Calculated properties

## KH2PO3S in Cm, +1% biaxial (010) strain at constant perpendicular cell length
PBEsol results
energy difference ΔE with respect to the unstrained lattice: 0.103 meV per atom
average in-plane stress (tensile positive): 0.481 GPa

## PbFeF4 in I4/mcm
PBE+U results
unit-cell parameter a: 5.832 Å
c: 11.23 Å

## La4CuGaO8 in C2/m
SevenNet-0+D3(BJ) (machine-learned potential) results
ΔHf: -2.84 eV per atom

## CdZnO2 in Cm, P1 ordering, 54% unlike pairs
MACE-MPA-0 (machine-learned potential) results
ΔHf: -1.33 eV per atom

## LaCd4 in I4/mmm, +5.4% shear strain between [100] and [001]
PBEsol results
calculated E_gap: 0.00 eV

## LiIrF6 in R-3
r2SCAN results
electronic DOS in a window of about ±0.2 eV centered on the Fermi energy: 0.826 states/eV per atom
spin polarization near EF: -100 %
largest atomic spin magnetic moment: 1.285 μ_B

## Ru3Cu2NiAl6 in Cmmm
LDA (VWN) results
calculated E_gap: 0.00 eV

## CsGeI3 in P4/mbm
PET-OMat-S+D3(BJ) (machine-learned potential) results
mean atomic volume: 41.2 A^3/atom
experiment: CsGeI3 (R3m): volume = 42.79 Å³/atom (293 K, diffraction)

## ScSbSe2Te in R3m
PET-OMAD-S+D3(BJ) (machine-learned potential) results
second-order elastic constant C44: 33.57 GPa
Poisson's ratio νH in the Hill approximation: 0.226

## TlGaSSe in P-6m2
PBE+D3(BJ) results
crystal density: 6.162 g cm⁻³
⟨dNN⟩: 2.550 Å
unit-cell parameter a: 3.855 Å
c: 16.13 Å
mean distance between the thallium site and the 4 closest atoms: 2.716 Å

## Tl2MnGeTe4 in I-42m, +1.2% biaxial strain in the (001) plane
SevenNet-0 (machine-learned potential) results
energy difference ΔE with respect to the unstrained lattice: 0.995 meV per atom
average in-plane stress (tensile positive): 0.403 GPa

## BiRuO3 in P4mm, external pressure of 20 GPa
LDA results
mean atomic volume: 11.2 A^3/atom